Simulation summary

formula & space group & case & observed & method & remark & ω$_{max}$(Γ) [1/cm] \\
\hline
MnPtPdTe$_{6}$ & P312 & - & - & MACE-MPA-0 (machine-learned potential) & without LO-TO splitting & 192 \\
GaInAg$_{4}$B$_{2}$S$_{8}$ & C2 & - & - & MACE-MPA-0 (machine-learned potential) & without LO-TO splitting & 556 \\
PbLi$_{2}$MgS$_{4}$ & I-42m & - & - & r2SCAN & without LO-TO splitting & 373 \\
Cr$_{3}$WTi$_{2}$ & P4/mmm & - & - & MACE-MPA-0 (machine-learned potential) & without LO-TO splitting & 287 \\
Zn$_{6}$Au$_{2}$AgTa$_{3}$ & Cmmm & - & - & PET-OMat-S (machine-learned potential) & without LO-TO splitting & 188 \\
PbMoHf$_{2}$ & P4/mmm & - & - & PBEsol & without LO-TO splitting & 189 \\
SrIrPdO6 & P312 & - & - & PET-OMat-S (machine-learned potential) & without LO-TO splitting & 649 \\
Zn$_{2}$Si$_{2}$Bi$_{3}$Sb & C2 & - & - & PBEsol & without LO-TO splitting & 311 \\
C$_{3}$S$_{8}$ & P-1 & at 1 GPa & - & MACE-MPA-0+D3(BJ) (machine-learned potential) & without LO-TO splitting & 1403 \\
TaCoSi & F-43m & - & - & PBEsol & without LO-TO splitting & 343 \\
AlAgZr & P-62m & - & - & r2SCAN & without LO-TO splitting & 320 \\
Ir$_{2}$VYSb$_{2}$ & Pmn2$_{1}$ & - & - & PET-MAD-S 1.6 (machine-learned potential) & without LO-TO splitting & 283 \\
BeMgSe$_{2}$ & I-42d & - & - & PET-OMat-S (machine-learned potential) & without LO-TO splitting & 491 \\
SnCo$_{2}$Cr & Fm-3m & - & - & MACE-MPA-0 (machine-learned potential) & without LO-TO splitting & 192 \\
Pt$_{2}$Co$_{3}$Fe$_{3}$ & Pmm2 & - & - & MACE-MPA-0 (machine-learned potential) & without LO-TO splitting & 298 \\
diiron trisulfide (Fe$_{2}$S$_{3}$) & P-31c & - & - & PET-OMat-S (machine-learned potential) & without LO-TO splitting & 357 \\
WTaPd4 & P4/mmm & - & - & SG4 & without LO-TO splitting & 214 \\
TiZnCl$_{6}$ & Fm-3m & - & - & r2SCAN & without LO-TO splitting & 374 \\
Ag2Cu4Al & Imm2 & - & - & EAM (force field) & doubtful: it relaxed to a cell whose proportions differ from the given one's by over 8%; without LO-TO splitting & 259 \\
crystalline borazine (BNH$_{2}$) & - & at 0.5 GPa & BNH2 (P43212) at ambient pressure: highest zone-centre phonon 3442 cm⁻¹ (105 K, ATR infrared spectroscopy) & r²SCAN+D3(BJ) & without LO-TO splitting & 3602 \\
Pt3Pd7 & Amm2 & - & - & EAM (force field) & without LO-TO splitting & 208 \\
willemite-type zinc orthogermanate & - & uniaxially strained by -2% along [0001] & unstrained Zn2GeO4 (R-3): highest zone-centre phonon 802 cm⁻¹ (micro-Raman) & HSE06 & without LO-TO splitting & 816 \\
ZnPd$_{2}$Ag & P4/mmm & input structure in space group P4/mmm & - & PBEsol & without LO-TO splitting & 222 \\
lithium tetraselenophosphate (Li$_{3}$PSe$_{4}$) & Pmn2$_{1}$ & - & - & PET-OMAD-S (machine-learned potential) & without LO-TO splitting & 444 \\
TaNbPt4 & P-3m1 & - & - & PET-OMat-S (machine-learned potential) & without LO-TO splitting & 281 \\
CaPtSi3 & Cmmm & - & - & PET-OMat-S (machine-learned potential) & without LO-TO splitting & 469 \\
Mo$_{4}$Cr$_{3}$AlNb$_{8}$ & Pm-3m & - & - & MACE-MPA-0 (machine-learned potential) & without LO-TO splitting & 295 \\
CuInSe2 & R-3m & - & CuInSe2 (I-42d): highest zone-centre phonon 212 cm⁻¹ (unpolarised far-infrared reflectivity) & HSE06 & without LO-TO splitting & 180 \\
GaIn$_{4}$PSb$_{4}$ & Imm2 & - & - & SevenNet-0 (machine-learned potential) & without LO-TO splitting & 261 \\
C$_{16}$H$_{6}$F$_{4}$N$_{2}$O$_{2}$ & P2$_{1}$/c & at 4 GPa & - & rVV10 & without LO-TO splitting & 3303 \\
C$_{52}$H$_{46}$O$_{4}$ & P-1 & at 4 GPa & - & PET-MAD-S 1.6+D3(BJ) (machine-learned potential) & without LO-TO splitting & 3275 \\
Ba2Ga3Al4Ge & P-4m2 & - & - & HSE06 & without LO-TO splitting & 301 \\